Calculated properties

Formula & Space group & Case & Method & Remark & Result & experimental value \\
\hline
CaAu4Bi4 & I4/m, tetragonal & - & GGA-PBEsol & - & length of lattice vector a 9.822 Å; c-axis length 4.844 Å; calculated density 11.82 g/cm^3; mean NN distance 2.861 Å & - \\
YAuSnS3 & Cmcm & +1.5% biaxial strain in the (001) plane & r²SCAN & - & length of lattice vector a 4.109 Å; length of lattice vector b 14.36 Å; c-axis length 10.15 Å; calculated density 5.555 g/cm^3; mean NN distance 2.520 Å; shortest Au–X distance (X in the first shell) 2.324 Å & - \\
TiSn3S8 & P3m1 & +1% uniaxial strain along [1-100] & r²SCAN+D3(BJ) & - & length of lattice vector a 3.628 Å; c-axis length 23.58 Å; calculated density 4.105 g/cm^3; mean NN distance 2.530 Å; shortest Ti–X distance (X in the first shell) 2.461 Å; longest Ti bond length in the first coordination shell 2.481 Å & - \\
Y2FeC2 & C2/m, monoclinic & +3% isotropic strain within the (001) plane & GGA-PBEsol & - & length of lattice vector a 11.09 Å; length of lattice vector b 5.120 Å; c-axis length 6.506 Å; calculated density 5.446 g/cm^3; mean NN distance 2.074 Å; shortest C–X distance (X in the first shell) 1.849 Å & - \\
C16H8N2 & P-1, triclinic & at p = 0.5 GPa & HSE06+D3 & - & length of lattice vector a 3.788 Å; length of lattice vector b 8.259 Å; c-axis length 8.968 Å; calculated density 1.444 g/cm^3; mean NN distance 1.168 Å; shortest N–X distance (X in the first shell) 1.156 Å & C16H8N2 (P-1): a = 3.798, b = 8.391, c = 9.099 Å (103 K, X-ray diffraction, on the paper's own axes) \\
Fe6CN2 & P-31m & - & GGA-PBEsol & - & length of lattice vector a 4.684 Å; c-axis length 4.289 Å; calculated density 7.642 g/cm^3; mean NN distance 1.891 Å; shortest N–X distance (X in the first shell) 1.890 Å; longest N bond length in the first coordination shell 1.890 Å & - \\
PtNi4Al5 & P4/m, tetragonal & - & r²SCAN & - & length of lattice vector a 6.502 Å; c-axis length 2.902 Å; calculated density 7.644 g/cm^3; mean NN distance 2.487 Å; shortest Al–X distance (X in the first shell) 2.469 Å; longest Al bond length in the first coordination shell 3.061 Å & - \\
La2Si2O7 & C2/m, monoclinic & at p = 10 GPa & r²SCAN & - & length of lattice vector a 7.210 Å; length of lattice vector b 8.743 Å; c-axis length 4.683 Å; calculated density 5.069 g/cm^3; mean NN distance 1.746 Å; avg. NN distance at the La site (6 neighbors) 2.369 Å & La2Si2O7 (monoclinic, P21/c) at ambient pressure: density 4.85 g/cm³ \\
Sr2Pt4AgSb3 & P-4m2, tetragonal & - & r²SCAN & - & length of lattice vector a 4.659 Å; c-axis length 10.49 Å; calculated density 10.42 g/cm^3; mean NN distance 2.804 Å & - \\
C18H10F3NO6S4 & P-1, triclinic & - & rVV10 & - & length of lattice vector a 7.880 Å; length of lattice vector b 8.011 Å; c-axis length 16.46 Å; calculated density 1.802 g/cm^3; mean NN distance 1.281 Å; shortest O–X distance (X in the first shell) 1.222 Å & a = 7.893, b = 8.096, c = 16.569 Å (single crystal, 300 K, single-crystal X-ray diffraction, on the paper's own axes) \\
Hf2NbAl & Cmcm, orthorhombic & uniaxial strain ∥ [001]: -1% & r²SCAN & - & length of lattice vector a 6.384 Å; length of lattice vector b 9.948 Å; c-axis length 4.840 Å; calculated density 10.30 g/cm^3; mean NN distance 2.892 Å; shortest Hf–X distance (X in the first shell) 2.880 Å & - \\
Pb3CdS2Se2 & R3m, rhombohedral & -1.5% isotropic strain within the (11-20) plane & HSE & - & length of lattice vector a 4.171 Å; c-axis length 40.56 Å; calculated density 7.675 g/cm^3; mean NN distance 2.873 Å; shortest Pb–X distance (X in the first shell) 2.914 Å; longest Pb bond length in the first coordination shell 3.049 Å & - \\
C20H14N4 & P-1, triclinic & at p = 6 GPa & HSE06+D3 & - & length of lattice vector a 5.292 Å; length of lattice vector b 7.285 Å; c-axis length 8.077 Å; calculated density 1.755 g/cm^3; mean NN distance 1.152 Å; shortest C–X distance (X in the first shell) 1.071 Å & - \\
ordered Ba0.5Sr0.5ZrO3 & Imm2, orthorhombic & uniaxial strain ∥ [100]: +2% & r²SCAN & - & length of lattice vector a 6.011 Å; length of lattice vector b 8.266 Å; c-axis length 5.868 Å; calculated density 5.734 g/cm^3; mean NN distance 2.208 Å; shortest O–X distance (X in the first shell) 2.088 Å & - \\
W3VMn8 & P3m1, trigonal & +2.4% isotropic strain within the (0001) plane & r²SCAN & - & length of lattice vector a 4.778 Å; c-axis length 7.485 Å; calculated density 11.69 g/cm^3; mean NN distance 2.434 Å; shortest Mn–X distance (X in the first shell) 2.279 Å; longest Mn bond length in the first coordination shell 2.778 Å & - \\
RbAuF4 & P4/mmm, tetragonal & at p = 5 GPa & r²SCAN & - & length of lattice vector a 4.156 Å; c-axis length 6.163 Å; calculated density 5.590 g/cm^3; mean NN distance 2.199 Å; longest Au bond length in the first coordination shell 2.078 Å; volume change -7.824 % & RbAuF4 (KBrF4 type, I4/mcm) at ambient pressure: density 5.25 g/cm³ (powder, X-ray density) \\
V2Se & P4/nmm, tetragonal & uniaxial strain ∥ [001]: +2.4% & r²SCAN+D3(BJ) & - & length of lattice vector a 3.126 Å; c-axis length 9.715 Å; calculated density 6.328 g/cm^3; mean NN distance 2.539 Å; shortest Se–X distance (X in the first shell) 2.507 Å; longest Se bond length in the first coordination shell 2.634 Å & - \\
Al6Si5 & R-3c, rhombohedral & uniaxial strain ∥ [0001]: +1% & HSE & - & length of lattice vector a 11.24 Å; c-axis length 11.58 Å; calculated density 2.377 g/cm^3; mean NN distance 2.461 Å; shortest Si–X distance (X in the first shell) 2.377 Å; longest Si bond length in the first coordination shell 2.602 Å & - \\
TiRh & P4/mmm & -1% biaxial strain in the (001) plane & r²SCAN & - & length of lattice vector a 2.912 Å; c-axis length 3.455 Å; calculated density 8.548 g/cm^3; mean NN distance 2.687 Å; shortest Ti–X distance (X in the first shell) 2.687 Å; longest Ti bond length in the first coordination shell 2.912 Å & unstrained TiRh (phase not stated): density 8.31 g/cm³; unstrained TiRh (tetragonally distorted CsCl type, P4/mmm): a = 2.95, c = 3.36 Å \\
Cs2CdS2 & Ibam, orthorhombic & - & HSE & - & length of lattice vector a 7.487 Å; length of lattice vector b 13.97 Å; c-axis length 6.787 Å; calculated density 4.138 g/cm^3; mean NN distance 2.973 Å & - \\
Co2NiIr2Al5 & P-1 & - & r²SCAN & - & length of lattice vector a 6.471 Å; length of lattice vector b 6.523 Å; c-axis length 6.539 Å; calculated density 9.366 g/cm^3; mean NN distance 2.481 Å & - \\
Sc3BiSeS5 & P21/m & - & r²SCAN & - & length of lattice vector a 10.83 Å; length of lattice vector b 3.851 Å; c-axis length 10.95 Å; calculated density 4.492 g/cm^3; mean NN distance 2.620 Å; ∠(a, c) of the conventional cell 109.4 deg & - \\
Nb2Mo2AgCu3 & P4mm, tetragonal & -0.8% isotropic strain within the (001) plane & r²SCAN & - & length of lattice vector a 3.244 Å; c-axis length 11.48 Å; calculated density 9.292 g/cm^3; mean NN distance 2.639 Å; shortest Mo–X distance (X in the first shell) 2.633 Å; longest Mo bond length in the first coordination shell 3.244 Å & - \\
Co5NiGe4 & Pm, monoclinic & - & GGA-PBEsol & - & length of lattice vector a 4.817 Å; length of lattice vector b 3.868 Å; c-axis length 6.691 Å; calculated density 8.576 g/cm^3; mean NN distance 2.314 Å; ∠(a, c) of the conventional cell 90.05 deg & - \\
S8O & Pca21 & at 8 GPa & r²SCAN+D3(BJ) & - & length of lattice vector a 11.94 Å; length of lattice vector b 7.510 Å; c-axis length 7.066 Å; calculated density 2.856 g/cm^3; mean NN distance 1.882 Å; shortest S–X distance (X in the first shell) 1.485 Å & S8O (Pca21): a = 13.197, b = 7.973, c = 8.096 Å (diffraction, on the paper's own axes); S8O (Pca21) at ambient pressure: density 2.13 g/cm³ \\
Sn4CGe3 & P3m1, trigonal & - & r²SCAN & - & length of lattice vector a 4.110 Å; c-axis length 13.90 Å; calculated density 5.755 g/cm^3; mean NN distance 2.452 Å; shortest Ge–X distance (X in the first shell) 2.500 Å; longest Ge bond length in the first coordination shell 2.669 Å & - \\
Mn2Rh5Cu & I4/mmm, tetragonal & at p = 8 GPa & GGA-PBEsol & not the ground state & length of lattice vector a 5.258 Å; c-axis length 7.280 Å; calculated density 11.35 g/cm^3; mean NN distance 2.601 Å; shortest Cu–X distance (X in the first shell) 2.601 Å; longest Cu bond length in the first coordination shell 2.629 Å & - \\
CoPd5 & R32, rhombohedral & - & r²SCAN & - & length of lattice vector a 4.744 Å; c-axis length 13.49 Å; calculated density 11.20 g/cm^3; mean NN distance 2.731 Å & - \\
Pb3SnHf2O9 & P4/mmm, tetragonal & at p = 1.5 GPa & r²SCAN & - & length of lattice vector a 4.102 Å; c-axis length 12.24 Å; calculated density 10.00 g/cm^3; mean NN distance 2.210 Å & - \\
CrNbF6 & P4/mmm, tetragonal & nonmagnetic calculation & r²SCAN & - & length of lattice vector a 3.971 Å; c-axis length 7.808 Å; calculated density 3.491 g/cm^3; mean NN distance 1.966 Å & - \\
SrCaIrAuIn4 & P1, triclinic & -1% isotropic strain within the (001) plane & r²SCAN & - & length of lattice vector a 5.806 Å; length of lattice vector b 8.545 Å; c-axis length 9.121 Å; calculated density 8.537 g/cm^3; mean NN distance 2.841 Å; shortest Sr–X distance (X in the first shell) 3.046 Å & - \\
SrCuMnGe2 & I-4m2, tetragonal & uniaxial strain ∥ [001]: +2% & GGA-PBEsol & - & length of lattice vector a 4.183 Å; c-axis length 10.65 Å; calculated density 6.264 g/cm^3; mean NN distance 2.622 Å; shortest Mn–X distance (X in the first shell) 2.464 Å; longest Mn bond length in the first coordination shell 2.464 Å & - \\